| compound | space group | system | functional | average volume per atom [A^3/atom] | experiment |
|---|---|---|---|---|---|
| CrB-type scandium monosilicide | - | at 2 GPa | PBEsol | 17.4 | - |
| K<sub>4</sub>Na<sub>2</sub>SbBi | P-6m2 | - | WC | 38.0 | - |
| ordered Mg<sub>0.5</sub>Zn<sub>0.5</sub>Pt<sub>3</sub> | Fm-3m | -1.6% biaxial strain in the (111) plane | BEEF-vdW | 15.4 | - |
| CoRuAs<sub>2</sub> | P2<sub>1</sub>/m | - | r2SCAN | 14.3 | - |
| C<sub>16</sub>H<sub>22</sub>S<sub>8</sub> | P-1 | - | r²SCAN+D3(BJ) | 11.7 | - |
| Nb8Sn3AuC4 | Imm2 | - | PET-OMAD-S (machine-learned potential) | 15.3 | - |
| Pd<sub>6</sub>Si | P4/mmm | at 6 GPa | r²SCAN+SOC | 14.6 | - |
| TaRuFe<sub>2</sub> | P4/mmm | - | MS1 | 13.2 | - |
| C<sub>7</sub>H<sub>10</sub>O<sub>5</sub> | P2<sub>1</sub> | at 1 GPa | PET-MAD-S 1.6+D3(BJ) (machine-learned potential) | 8.2 | C7H10O5 (P21) at ambient pressure: volume 8.64 Å³/atom (293 K, diffraction) |
| C<sub>26</sub>H<sub>10</sub>F<sub>4</sub>S<sub>4</sub> | P2<sub>1</sub>/c | - | rVV10 | 11.2 | volume 11.46 Å³/atom (113 K, diffraction) |
| In<sub>3</sub>AlNSb<sub>3</sub> | P3m1 | - | MS-B86bl | 28.9 | - |
| WMoCo | P3m1 | - | r2SCAN | 14.5 | - |